RbInBr2 (Pnma)
functional: harmonic phonons in HSE06+D3 (as a correction to r2SCAN+rVV10's)
minimum Γ-point optical mode frequency with the HSE06 hybrid functional (imaginary modes negative): -12 cm⁻¹
highest Γ-point phonon frequency without LO-TO splitting (HSE06): 234 cm⁻¹
HSE06 frequency of the lowest cell-doubling zone-boundary mode (imaginary modes shown as negative): -9 cm⁻¹
wavenumber of the largest imaginary mode at the HSE06 level (written as negative, 0 if absent): -12 cm⁻¹
highest HSE06 phonon frequency: 234 cm⁻¹

Be10Si3O16 (P-4)
functional: harmonic phonons in HSE06 (as a correction to r2SCAN's)
minimum Γ-point optical mode frequency with the HSE06 hybrid functional (imaginary modes negative): 153 cm⁻¹
highest Γ-point phonon frequency without LO-TO splitting (HSE06): 1127 cm⁻¹
HSE06 frequency of the lowest cell-doubling zone-boundary mode (imaginary modes shown as negative): 79 cm⁻¹
wavenumber of the largest imaginary mode at the HSE06 level (written as negative, 0 if absent): 0 cm⁻¹
upper limit of the HSE06 phonon spectrum: 1141 cm⁻¹
average phonon frequency (HSE06): 606 cm⁻¹

orthorhombic SrFe2O4 (strontium iron oxide) (Pnma), element: Sr
functional: harmonic phonons in HSE06 (as a correction to r2SCAN's, with PBEsol+U's Born charges)
minimum Γ-point optical mode frequency with the HSE06 hybrid functional (imaginary modes negative): 77 cm⁻¹
highest Γ-point phonon frequency without LO-TO splitting (HSE06): 615 cm⁻¹
HSE06 frequency of the lowest cell-doubling zone-boundary mode (imaginary modes shown as negative): 56 cm⁻¹
wavenumber of the largest imaginary mode at the HSE06 level (written as negative, 0 if absent): 0 cm⁻¹
highest HSE06 phonon frequency: 625 cm⁻¹
average phonon frequency (HSE06): 321 cm⁻¹

PaNbO5 (C2/m), element: O
functional: harmonic phonons in HSE06 (as a correction to r2SCAN's)
minimum Γ-point optical mode frequency with the HSE06 hybrid functional (imaginary modes negative): 55 cm⁻¹
highest Γ-point phonon frequency without LO-TO splitting (HSE06): 923 cm⁻¹
HSE06 frequency of the lowest cell-doubling zone-boundary mode (imaginary modes shown as negative): 27 cm⁻¹
wavenumber of the largest imaginary mode at the HSE06 level (written as negative, 0 if absent): 0 cm⁻¹
highest HSE06 phonon frequency: 960 cm⁻¹
average phonon frequency (HSE06): 327 cm⁻¹

Ta2Ru4ZnSn (I41/amd), element: Sn
functional: harmonic phonons in HSE06 (as a correction to r2SCAN's)
minimum Γ-point optical mode frequency with the HSE06 hybrid functional (imaginary modes negative): 127 cm⁻¹
highest Γ-point phonon frequency without LO-TO splitting (HSE06): 261 cm⁻¹
HSE06 frequency of the lowest cell-doubling zone-boundary mode (imaginary modes shown as negative): 84 cm⁻¹
wavenumber of the largest imaginary mode at the HSE06 level (written as negative, 0 if absent): 0 cm⁻¹
highest HSE06 phonon frequency: 279 cm⁻¹
average phonon frequency (HSE06): 182 cm⁻¹

GeO2 (Pbcn), element: Ge
functional: harmonic phonons in HSE06 (as a correction to r2SCAN's)
minimum Γ-point optical mode frequency with the HSE06 hybrid functional (imaginary modes negative): 140 cm⁻¹
highest Γ-point phonon frequency without LO-TO splitting (HSE06): 849 cm⁻¹
HSE06 frequency of the lowest cell-doubling zone-boundary mode (imaginary modes shown as negative): 80 cm⁻¹
wavenumber of the largest imaginary mode at the HSE06 level (written as negative, 0 if absent): 0 cm⁻¹
highest HSE06 phonon frequency: 849 cm⁻¹
average phonon frequency (HSE06): 460 cm⁻¹
experiment: GeO2 (rutile, P42/mnm): highest zone-centre phonon 870 cm⁻¹ (single crystal, nonpolarized backscattering Raman)

monoclinic dilithium peroxide (LiO) (C2/m), element: O
functional: harmonic phonons in HSE06 (as a correction to r2SCAN's)
minimum Γ-point optical mode frequency with the HSE06 hybrid functional (imaginary modes negative): 259 cm⁻¹
highest Γ-point phonon frequency without LO-TO splitting (HSE06): 562 cm⁻¹
HSE06 frequency of the lowest cell-doubling zone-boundary mode (imaginary modes shown as negative): -174 cm⁻¹
wavenumber of the largest imaginary mode at the HSE06 level (written as negative, 0 if absent): -174 cm⁻¹
highest HSE06 phonon frequency: 641 cm⁻¹
experiment: LiO (P63/mmc): highest zone-centre phonon 788 cm⁻¹ (powder, Raman)

orthorhombic LiCuS2 (lithium copper sulfide) (Pnnm), element: Cu
functional: harmonic phonons in HSE06 (as a correction to r2SCAN's)
minimum Γ-point optical mode frequency with the HSE06 hybrid functional (imaginary modes negative): 65 cm⁻¹
highest Γ-point phonon frequency without LO-TO splitting (HSE06): 396 cm⁻¹
HSE06 frequency of the lowest cell-doubling zone-boundary mode (imaginary modes shown as negative): 47 cm⁻¹
wavenumber of the largest imaginary mode at the HSE06 level (written as negative, 0 if absent): 0 cm⁻¹
highest HSE06 phonon frequency: 401 cm⁻¹
average phonon frequency (HSE06): 221 cm⁻¹